Simulation summary

tetragonal Li6Cd5SnSb4 [I-4, #82] / r²SCAN+rVV10 / bulk modulus: 43 GPa
tetragonal BaSr2TiO5 [P4/ncc, #130] / HSE06 / computed least direct gap: 4.42 eV
tetragonal Mg3Ta3Au4 [P4/mmm, #123] / r²SCAN / shear modulus: 51 GPa / Young's modulus: 134 GPa
monoclinic SrHf3S6 [C2/m, #12] / r²SCAN+rVV10 / volume: 23.7 Å³/atom
Se11S [C2] / AMSET without the carriers' screening of phonons (r²SCAN's bands fitted to HSE06's, with spin-orbit coupling) / Seebeck coefficient with 10¹⁹ holes per cm³ at 600 K by AMSET: 488 μV/K / rate at which polar phonons scatter holes in the pure crystal at 600 K: 53.1 per ps
tetragonal CaAg2O4 [I41/a, #88] / r²SCAN / net moment: 0.00 μB/atom
rhombohedral Cu3Fe4AuO8 [R-3m, #166] / r²SCAN+U / density: 6.56 g/cm³ / energy above competing phases: 65 meV/atom
orthorhombic BaDy2O4 [Pnma, #62] / HSE06 (remark: 4f levels left out) / computed band gap: 4.75 eV
Li3CrF6 [Pna21] / harmonic phonons (r²SCAN+U, with PBEsol+U's Born charges) / lowest optical phonon at Γ (negative if imaginary) by r2SCAN+U: 76 cm⁻¹ / highest phonon at Γ without the LO shift by r2SCAN+U: 641 cm⁻¹ / lowest phonon among the waves that double the cell (negative if imaginary) by r2SCAN+U: 51 cm⁻¹ / most imaginary phonon (negative, or 0 if there is none) by r2SCAN+U: 0 cm⁻¹ / top of the phonon spectrum by r2SCAN+U: 667 cm⁻¹ / mean phonon frequency by r2SCAN+U: 327 cm⁻¹
orthorhombic BaZn3O4 [Cmcm, #63] / r²SCAN / density: 6.46 g/cm³ / cohesive energy: 4.14 eV/atom
hexagonal Ti4AlSiN2 [P-6m2, #187] / r²SCAN / energy of formation: -1.30 eV/atom
orthorhombic Al4SbAs3(1 1 0) slab [Pmn21, #31] / r²SCAN+rVV10 / surface energy: 0.83 J/m2
wurtzite MgS [P63mc], (10-10) surface / r²SCAN+rVV10 / surface energy: 0.73 J/m2
Cr2TiV2O10 [P21/m] / r²SCAN+U / volume: 11.2 Å³/atom
α-ThSi2-type SrSi2 / r²SCAN / energy of formation: -0.41 eV/atom; vs measured: formation enthalpy -120.9 kJ/mol, or -0.4177 eV/atom (298 K, Knudsen effusion mass spectrometry and weight loss)
tetragonal ScFeRh2 [P4/mmm, #123] / r²SCAN / volume: 14.8 Å³/atom